DFT results

compound  symmetry  method  cell volume per atom [Å3/atom]  experiment
CaNiF6  R-3  DFT (r2SCAN)  12.8  -
orthorhombic K$_{2}$AgNbS$_{4}$  Fddd, no. 70  DFT (r2SCAN)  28.0  volume = 27.62 Å³/atom (diffraction)
rhombohedral ScHf$_{3}$Co$_{8}$  R3m, no. 160  DFT (r2SCAN)  13.6  -
MnWO4  P2/c  r²SCAN+U  11.6  volume = 11.53 Å³/atom (diffraction)
monoclinic Cu$_{2}$CdGeTeS$_{3}$  Cm, no. 8  r²SCAN+rVV10  21.5  -
cinnabar (mercuric sulfide)  P3$_{1}$21, no. 152  r²SCAN+rVV10  23.8  volume = 23.55 Å³/atom (diffraction)
orthorhombic Y$_{4}$O$_{4}$S$_{3}$  Amm2, no. 38  hybrid DFT (HSE06)  16.8  -
rhombohedral Ti$_{2}$ON  R-3m, no. 166  DFT (r2SCAN)  9.7  -
alpha-gallium trifluoride  -  r²SCAN+rVV10  11.2  volume = 11.77 Å³/atom (293 K, diffraction)
monoclinic Mg$_{2}$SnGeN$_{4}$  Pc, no. 7  DFT (r2SCAN)  12.8  -
trigonal PdTeSe  P-3m1, no. 164  rev-vdW-DF2  22.4  -
monoclinic Ag$_{2}$HgSiTeS$_{3}$  Cm, no. 8  r²SCAN+rVV10  23.7  -
monoclinic Zn$_{2}$Ge$_{2}$AsP$_{3}$  C2, no. 5  DFT (r2SCAN)  20.5  -
orthorhombic BaGa$_{2}$Se$_{4}$  Cccm, no. 66  hybrid DFT (HSE06)  29.6  -
cubic ScZrOs$_{2}$  Fm-3m, no. 225  DFT (r2SCAN)  16.9  -
orthorhombic Na$_{2}$AuSb  Cmcm, no. 63  DFT (r2SCAN)  25.7  volume = 25.62 Å³/atom (diffraction)
orthorhombic Mn$_{2}$Ni  Immm, no. 71  DFT (r2SCAN)  13.1  -
NaTl  Cmcm  r²SCAN+rVV10  28.5  NaTl (Fd-3m): volume = 26.19 Å³/atom (diffraction)
SC16 GaAs  Pa-3  DFT (r2SCAN)  21.1  GaAs (F-43m): volume = 22.59 Å³/atom (diffraction)
orthorhombic Ca2AuN  Cmcm  DFT (r2SCAN)  19.6  volume = 19.89 Å³/atom (diffraction)
orthorhombic Rb$_{3}$Au$_{4}$  Cmcm, no. 63  r²SCAN+rVV10  30.4  -
shandite-type Pd$_{3}$Tl$_{2}$S$_{2}$  -  DFT (r2SCAN)  20.4  -
beta-mercuric chromate  -  r²SCAN+rVV10  14.6  -
orthorhombic Ba(BrO$_{3}$)$_{2}$ (barium bromate)  Fdd2, no. 43  r²SCANh  18.0  Ba(BrO3)2 (C2/c): volume = 17.99 Å³/atom (diffraction)
orthorhombic HfZr$_{7}$  Immm, no. 71  DFT (r2SCAN)  23.1  -
monoclinic Sc$_{4}$O$_{4}$SeS$_{2}$  Pc, no. 7  DFT (r2SCAN)  14.6  -
cubic NiO (nickel monoxide)  Fm-3m, no. 225  r²SCANh  9.0  volume = 9.08 Å³/atom (diffraction)
orthorhombic zinc tantalate  -  r²SCANh  11.2  volume = 11.32 Å³/atom (diffraction)
triclinic MnIn$_{2}$F$_{6}$  P-1, no. 2  r²SCANh  13.8  -
HoTiGe  P4/nmm  DFT (r2SCAN)  20.7  volume = 20.34 Å³/atom (diffraction)
Cu3TaTeSe2S  Cm  r²SCAN+rVV10  22.5  -
monoclinic CaMoN$_{3}$  C2/m, no. 12  hybrid DFT (HSE06)  13.9  -